Simulation summary

K₂PbBi₂ [Ibam] by r²SCAN => average volume per atom 44.0 Å^3/atom
L12 HfPt₃ [Pm3̄m] by r²SCAN => average volume per atom 16.1 Å^3/atom; vs experiment: HfPt3 (P63/mmc): volume = 15.83 Å³/atom (diffraction)
rhombohedral barium titanate [R3m] by GGA-PBEsol => average volume per atom 12.7 Å^3/atom; vs experiment: volume = 12.85 Å³/atom (diffraction)
MgV₂S₆ [C2/m] by DFT-LDA => average volume per atom 21.4 Å^3/atom